DFT results

Experiment gives Ga3PO7 (R3m) a = 7.885, c = 6.727 Å (293 K, diffraction). DFT-PBEsol predicts that Ga3PO7 in R3m, rhombohedral has a lattice parameter a of 7.918 Å and a c-axis lattice parameter of 6.762 Å.

DFT-PBE gives B3C6P2N in P1 (remark: doubtful: it includes the strain energy of another functional's geometry) an E_f of 0.14 eV atom⁻¹.

PET-MAD-S 1.6+D3(BJ) (machine-learned potential) predicts that InAl5N6 in R3, rhombohedral has an atomic volume of 11.1 A^3/atom.

MACE-MPA-0 (machine-learned potential) gives Li2Na5AgO4 in C2/m, monoclinic a bulk modulus B0 of 40 GPa.

DFT-PBE predicts that ordered AlAs0.25P0.75 in P-43m, cubic has an average high-frequency dielectric constant of 8.460, an orientationally averaged refractive index in the long-wavelength limit of 2.909 and a double refraction (ne − no) of 0.000.

PBE+U predicts that the (100) surface plane of MgCoO2 in Pmn21, orthorhombic (film 9.8 angstroms in thickness) (remark: not the ground state) has an electron affinity (EA) of 3.11 eV.

DFT-PBEsol predicts that PbCdHgSeTe2 in Cm, monoclinic has an E_f of -0.28 eV atom⁻¹.

In the lab, GaSe (P63/mmc) shows a band gap of 2.3 eV (film, 3 layers, 77 K, scanning tunnelling spectroscopy). DFT (LDA) predicts that a sheet of beta-GaSe (1-layer slab) has a calculated band gap Eg of 1.87 eV.

PET-OMAD-S (machine-learned potential) gives the (11-20) surface of Ag2PdSn in P3m1 (4.6 Å film) a surface energy per unit area of 0.87 J m⁻².

DFT (r2SCAN) gives a Zr-on-Ti substitution (Zr_Ti) in TiGeSi in Fdd2, orthorhombic (Zr doping level: 12.5%) an average DOS within approximately ±0.4 eV of the Fermi level of 0.333 states/eV per atom.

DFT (r2SCAN) gives the (001) surface of TiAl2 in Cmcm (3.8 Å film) (remark: doubtful: it includes the strain energy of another functional's geometry) a surface energy per unit area of 1.83 J m⁻².

DFT-PBEsol predicts that a sheet of Mo4SSeTe6 has an average DOS within approximately ±0.4 eV of the Fermi level of 0.351 states/eV per atom.